Simulation summary

B2TaNbO8 in I-4m2 was studied in LDA, where its Debye temperature from elastic constants equals 802.7 K.
W3Ag in Cmmm (at 4.5 GPa) was studied in r²SCAN+rVV10, where its density of states N(E) averaged over approximately EF ± 0.2 eV equals 0.565 states/eV per atom and its average Fermi velocity equals 5.666 10⁵ m/s.
In2AlAs3 in P3m1 (lattice fixed to that of In2AlP3) was studied in HSE06@PBE, where its computed direct gap Eg,dir equals 1.579 eV.
BaAgAs in P63/mmc was studied in PBEsol, where its average volume per atom equals 26.7 Å³ per atom. When it is measured, the volume is 27.32 Å³/atom (diffraction).
ordered Na0.6Li0.4F in R-3m (+4.5% uniaxial deformation along [0001]) was studied in PBEsol, where its average Poisson strain equals -0.973 %.
Within MACE-MPA-0 (machine-learned potential), ordered W0.375Mo0.625N in P-6m2 (-0.75% (0001) biaxial strain) is found to have a total energy per atom referenced to zero strain of 3.312 meV/atom and a mean in-plane normal stress in the tension-positive convention of -7.280 GPa.
ScIn2P2As in P-6m2 was studied in MACE-MPA-0 (machine-learned potential) (remark: doubtful: it includes the strain energy of another functional's geometry), where its heat of formation equals -0.24 eV/atom.
Hf2Pd in I4/mmm was studied in PBE, where its density of states N(E) averaged over approximately EF ± 0.2 eV equals 0.642 states/eV per atom, its average Fermi velocity equals 4.540 10⁵ m/s, its direction-averaged Drude plasma frequency equals 4.582 eV, its ħω_p,ab equals 4.625 eV, its Drude ħω_p (c-axis component) equals 4.496 eV and its mean ρ0 × λ over crystal directions equals 12.35 10⁻¹⁶ Ω m².
Within PBEsol, Sr3Ta2S7 in C2/m (under 1 GPa) is found to have a computed electronic band gap of 0.00 eV.
Au2Cu2In in P3m1 was studied in PET-OMat-S (machine-learned potential), where its average volume per atom equals 16.9 Å³ per atom.
PbMgSeTe in P3m1 (under 4.5 GPa) was studied in LDA, where its conduction-band effective mass equals 0.34 m_e.
MgCdZn2O4 in Amm2 was studied in r²SCAN+D3(BJ), where its average volume per atom equals 13.3 Å³ per atom.
Within PBEsol, AuAl4 in Ccce is found to have an average volume per atom of 17.9 Å³ per atom.
MnSi2 in I4/mmm was studied in PBE, where its computed electronic band gap equals 0.00 eV.
HfNbN2 in P-6m2 (-1% uniaxial strain along [11-20]) was studied in SevenNet-0 (machine-learned potential) (remark: without LO-TO splitting), where its highest phonon wavenumber at q = 0 (without LO–TO splitting) equals 607 cm^-1.
Os2HgZn4Ga in R-3m was studied in PET-OMAD-S (machine-learned potential), where its average volume per atom equals 14.4 Å³ per atom.
ZrSiO4 in Fmmm was studied in PBEsol (remark: doubtful: it includes the strain energy of another functional's geometry), where its heat of formation equals -2.94 eV/atom. Experimentally, ZrSiO4 (zircon, I41/amd) has a formation enthalpy of -3.5125 eV/atom (298 K).
epsilon-Fe2N-type W2C (+3% (0001) biaxial strain) was studied in r2SCAN, where its cell length a equals 5.391 Å, its c lattice constant equals 4.614 Å, its density ρ equals 16.29 g/cm3, its average nearest-neighbor distance ⟨dNN⟩ equals 2.130 Å, its smallest first-neighbour distance of tungsten equals 2.127 Å and its longest W bond length in the first coordination shell equals 2.142 Å. Experimentally, unstrained W2C (phase not stated) has a density of 17.2 g/cm³ (298 K). Experimentally, unstrained W2C (ε-Fe2N type, P-31m) has a = 5.184, c = 4.721 Å (powder, quenched from 2370-2670 K, neutron diffraction).
Within PBE, TiZr2O6 in Immm is found to have a heat of formation of -3.12 eV/atom.
Ba2ZrSnO6 in P4/mmm (P4/mmm ordering, 67% unlike pairs) was studied in HSE06@PBE, where its computed electronic band gap equals 5.19 eV. Measurements on BaZr0.5Sn0.5O3 (alloy, Pm-3m) find a band gap of 4.2 eV (UV-vis diffuse reflectance at room temperature).
B2NP in P-6m2 was studied in PET-OMat-S+D3(BJ) (machine-learned potential), where its average volume per atom equals 12.9 Å³ per atom.
Al3Ni2 in R-3m (+3% (11-20) biaxial strain) was studied in LDA, where its computed electronic band gap equals 0.00 eV.
Mg5ZnO6 in P31m ([11-20]–[0001] shear strain: +2.25%) was studied in PBE, where its average nearest-neighbor distance ⟨dNN⟩ equals 1.987 Å, its smallest first-neighbour distance of magnesium equals 1.981 Å and its longest Mg bond length in the first coordination shell equals 2.004 Å.
Sc3CoC4 in Immm (-2% biaxial strain in the (001) plane) was studied in LDA, where its computed electronic band gap equals 0.00 eV. Measurements on unstrained Sc3CoC4 (Immm) find a band gap of 0 eV (a metal, no gap).